According to DFT-PBEsol, MgGa2SnN4 [Pm] (remark: doubtful) has a mean electronic relative permittivity of 6.499.
According to DFT (LDA), IrPtGeSi (010) [P21/m] (7.2 Å thin film) has a work function of 4.88 eV.
At the LAK level, a neutral Hf vacancy in Hf2CSn MAX phase [P63/mmc] (32-atom cell) (remark: doubtful) shows a density of states within about 0.4 eV of the Fermi level of 0.280 states/eV per atom.
At the DFT-PBE level, FeBiI [Pmn21] shows a density of states within about 0.2 eV of the Fermi level of 1.042 states/eV per atom, a spin polarisation near the Fermi level of -46.69 % and a largest spin moment on one atom of 2.442 μB.
At the PBE+D3(BJ) level, a neutral sulfur monovacancy (V_S) (site 1 of 5) in Sn3S5Se [P3m1] (supercell size: 36 atoms) shows a mean outward shift of the defect site's first shell of neighbours of 0.011 Å and a largest shift of a host atom of 0.700 Å.
At the PBE+D3(BJ) level, an ultrathin sheet of PtSTe [P3m1] (thickness of 4 layers) (remark: doubtful) shows a work function of 4.03 eV.
According to DFT-HSE06, indium at the zinc position (In_Zn) (next to 1 S and 3 Se) in Zn2SSe [P3m1] (site fraction 1/18) has a largest spin moment on one atom of 0.149 μB.
According to HSE06@PBE, matlockite-type BaFCl has a calculated widest gap near the Fermi level of 6.863 eV and a calculated gap between filled and empty levels of 6.863 eV.
At the DFT-PBEsol level, a sheet of Fe2PCl (remark: doubtful) shows a work function of 5.49 eV.
According to DFT-PBE, Ga4AlAs5 (010) [Cm] (4.1 Å thin film) has a surface energy of 0.47 J/m2.
At the DFT-PBEsol level, Sb2O3 [Pccn] shows a calculated smallest direct gap of 1.839 eV. As measured, it has a band gap of 3.32 eV (powder, UV-Vis diffuse reflectance).
At the DFT-PBEsol level, K4IrO4 (100) [I4/m] (11.7 Å thin film) shows an electron affinity of 1.40 eV.
According to HSE06@PBE, a thin (0001)-oriented layer of trisilicon tetranitride (Si3N4) (≈7 Å thick, N → Sb substitution at the outermost N sites) has an ionization potential of 5.72 eV.
At the AM05 level, Sc2In2AlN5 (010) [Imm2] (4.6 Å thin film) shows an electron affinity of 2.66 eV.
At the GLLB-SC level, Ge4S2TeSe [Cm] shows a hole mass (harmonic mean over directions) of 1.274 m_e.
According to DFT-PBE, PdNiBiSb [P3m1] has a formation energy of -0.24 eV/atom.
At the DFT-r2SCAN level, a neutral arsenic monovacancy (V_As) (site 1 of 3) in Al5GaNP2As3 [Cm] (supercell size: 36 atoms) shows a mean outward shift of the defect site's first shell of neighbours of -0.186 Å and a largest shift of a host atom of 0.564 Å.
At the DFT-PBEsol level, Ta2NbWO8 [P-1] shows a density of states within about 0.4 eV of the Fermi level of 0.426 states/eV per atom.
At the DFT (LDA) level, In3P2As [Cm] (remark: doubtful: it includes the strain energy of another functional's geometry) shows a formation energy of -0.20 eV/atom.
At the LDA (VWN) level, yttrium trichloride (YCl3) [C2/m] (remark: doubtful) shows an electron effective mass of 1.17 m_e.
At the DFT-r2SCAN level, MgAlSi4 [P2/m] shows a volume of 18.2 Å³/atom.
At the vdW-DF-C09 level, a neutral selenium monovacancy (V_Se) in Sn2S2SeTe [P3m1] (24-atom supercell, elemental reference states) (remark: doubtful: it includes the strain energy of another functional's geometry) shows a formation energy of 1.49 eV.
At the PBE+D3 level, the (100) surface of In5P3Sb2 [I-4m2] (4.3 Å film) shows an ionization potential of 4.62 eV.
At the DFT-PBE level, MnNiAl2 (110) [P4/mmm] (4.0 Å thin film) shows a surface energy of 1.75 J/m2.